DFT results

Compound & experimental value & Method & Volume [Å³/atom] \\
\hline
4H-ZnS & volume = 19.81 Å³/atom (4-layer polytype, diffraction) & optPBE-vdW & 20 \\